Simulation summary

InSb (indium antimonide) was studied in PBE, where its a equals 6.639 Å. When it is measured, a = 6.479 Å (zincblende).

A substitutional B impurity at the C site in α-titanium aluminum carbide 312 (x_B = 8.33%) was studied in PBE, where its a equals 3.088 Å, its c lattice constant equals 18.72 Å, its mean distance between the dopant and its 6 nearest neighbours equals 2.187 Å and its change in average atomic volume equals 0.852 %.

Within PBE, ZrTiSi2 (Pmn21) is found to have an a of 3.727 Å, a unit cell dimension b of 6.771 Å, a c lattice constant of 5.184 Å, a calculated density of 4.957 g/cm3, an average nearest-neighbour interatomic distance of 2.544 Å and a shortest interatomic distance d_min of 2.442 Å.

A substitutional Pb impurity at the Al site (site 1 of 2) in Ga3AlSb4 (Cm, no. 8) (substitution level 1/4) was studied in PBEsol, where its a equals 14.27 Å, its unit cell dimension b equals 8.740 Å, its c lattice constant equals 10.36 Å, its mean distance between the dopant and its 4 nearest neighbours equals 2.924 Å and its change in average atomic volume equals 2.369 %.

Within PBE, Ge5C (Imm2, no. 44) is found to have an a of 3.786 Å, a unit cell dimension b of 11.41 Å, a c lattice constant of 5.404 Å, a calculated density of 5.336 g/cm3, an average nearest-neighbour interatomic distance of 2.186 Å and a shortest interatomic distance d_min of 2.018 Å.

Within PBEsol, RbGdSe2 (R-3m, no. 166) is found to have an a of 4.218 Å, a c lattice constant of 23.56 Å, a calculated density of 5.498 g/cm3, an average nearest-neighbour interatomic distance of 3.017 Å and a shortest interatomic distance d_min of 2.889 Å. As measured, RbGdSe2 (R-3m) has a = 4.247, c = 23.689 Å (153 K, diffraction).

N substituting for C (next to 3 Si and 1 W) in WSiC2 (P3m1) (1 in 18) was studied in PBEsol, where its a equals 3.068 Å, its c lattice constant equals 5.628 Å, its mean distance between the dopant and its 4 nearest neighbours equals 1.926 Å and its change in average atomic volume equals -0.702 %.

Within r2SCAN, alpha-cristobalite germania is found to have an a of 4.983 Å, a c lattice constant of 7.114 Å, a calculated density of 3.935 g/cm3, an average nearest-neighbour interatomic distance of 1.744 Å and a shortest interatomic distance d_min of 1.744 Å. Measurements on it find a = 4.99, c = 7.06 Å (α-cristobalite type). Measurements on GeO2 (phase not stated) find a density of 4.228 g/cm³ (298 K).

Ru2Rh (Cmcm, no. 63) was studied in PBEsol, where its a equals 8.077 Å, its unit cell dimension b equals 4.662 Å, its c lattice constant equals 4.267 Å, its calculated density equals 12.61 g/cm3, its average nearest-neighbour interatomic distance equals 2.637 Å and its shortest interatomic distance d_min equals 2.634 Å.

A substitutional N impurity at the O site in ReO3-type tungsten(VI) oxide (substitution level 1/24) was studied in PBEsol, where its a equals 3.815 Å, its mean distance between the dopant and its 2 nearest neighbours equals 1.919 Å and its change in average atomic volume equals 0.558 %.

Within PBE, Pt substituting for Co (site 2 of 2) in Co4NiSi10 (C2/m) (12.5% Pt) is found to have an a of 12.68 Å, a unit cell dimension b of 3.822 Å, a c lattice constant of 9.376 Å, a mean distance between the dopant and its 8 nearest neighbours of 2.475 Å and a change in average atomic volume of 2.441 %.

Cd2SeTe (P-4m2, no. 115) ((001) biaxial strain, ε∥ = -2.4%) was studied in PBEsol, where its a equals 4.351 Å and its c lattice constant equals 6.478 Å.

NbN (niobium nitride) (Amm2, no. 38) ((11-20) biaxial strain, ε∥ = -0.75%) was studied in PBE, where its a equals 2.859 Å, its unit cell dimension b equals 2.973 Å and its c lattice constant equals 5.088 Å.

ZrMoTe4 (P2_1/m, no. 11) was studied in r2SCAN+rVV10, where its a equals 6.549 Å, its unit cell dimension b equals 3.702 Å and its c lattice constant equals 14.03 Å.

HfNbC2 (R-3m, no. 166) was studied in PBE, where its a equals 3.221 Å, its c lattice constant equals 15.84 Å, its calculated density equals 10.34 g/cm3, its average nearest-neighbour interatomic distance equals 2.268 Å and its shortest interatomic distance d_min equals 2.254 Å.

A substitutional In impurity at the Ge site in BaTiGe (P4/nmm, no. 129) (12.5% In doping, -1.6% biaxial strain in the (001) plane) was studied in PBE, where its a equals 4.244 Å, its c lattice constant equals 10.55 Å, its mean distance between the dopant and its 4 nearest neighbours equals 2.869 Å and its change in average atomic volume equals 0.149 %.